Calculated properties

compound & space group & system & theory & calculated energy band gap [eV] & experimental value \\
\hline
tetragonal ZrNb5C6 & P4/mmm & - & HSE12 & 0.00 & - \\
tetragonal WFe4 & I4/mmm & - & PBEsol+DMFT & 0.00 & - \\
monoclinic In2Ga5P4As3 & Cm & - & DFT-PBEsol & 0.62 & - \\
Bi3AlS6 & R3m & on the lattice of Bi3AlSe6 & DFT (LDA) & 0.97 & - \\
monoclinic Cu3AsTe2Se2 & C2 & uniaxial strain ε = +2% along [001] & DFT-PBEsol & 0.00 & - \\
V5RhZn2 & P-4m2 & - & r²SCAN+SOC & 0.00 & - \\
cubic ZrMoZn4 & F-43m & +1% equibiaxial strain in (111), other strain components zero & LAK & 0.00 & - \\
zinc-blende CdS & F-43m & +2% uniaxial strain along [001], other dimensions held & hybrid DFT (HSE06) & 1.83 & unstrained CdS (zincblende, F-43m): band gap = 2.53 eV (0 K, direct) \\
tetragonal Pb2CuAuO4 & P4/mmm & constrained to the Ba2CuAuO4 lattice & optB86b-vdW & 0.00 & - \\
rhombohedral LaNiZnAl & R3m & - & DFT (r2SCAN) & 0.00 & - \\
orthorhombic Y2AgSn & Amm2 & - & DFT (r2SCAN) & 0.00 & - \\
tetragonal SrHfN2 & P4/nmm & - & DFT-PBEsol & 1.41 & - \\
YAlSe3 & R3m & - & HSE06+D3 & 2.06 & - \\
SrMgSi & Pnma & - & HSE12 & 0.51 & - \\
tetragonal Li7O2Cl3 & I4/mmm & - & DD-RSH-CAM & 8.65 & - \\
orthorhombic Sn5PbS2Se2Te2 & Amm2 & - & DFT-PBEsol & 0.00 & - \\
monoclinic KGeTaO5 & C2/c & - & DSH+SOC & 6.51 & - \\
orthorhombic InGa2N2As & Imm2 & +1.5% equibiaxial strain in (001), other strain components zero & DFT-PBEsol & 0.00 & - \\
Sc2GaAlN4 & C2/m & - & hybrid DFT (HSE06) & 2.28 & - \\
tetragonal RhAg2Ga & P4/mmm & - & hybrid DFT (HSE06) & 0.00 & - \\
Ca2Cu2SiGe & P-6m2 & - & MS0 & 0.00 & - \\
tetragonal RuCo4Al5 & P4/mmm & - & HSE12 & 0.00 & - \\
cubic Ba2AlNbO6 & Fm-3m & constrained to the Ba2AlBiO6 lattice & hybrid DFT (HSE06) & 4.50 & - \\
1T-SnSe2 & - & - & HSE12 & 1.57 & band gap = 1.2 eV (300 K, optical absorption) \\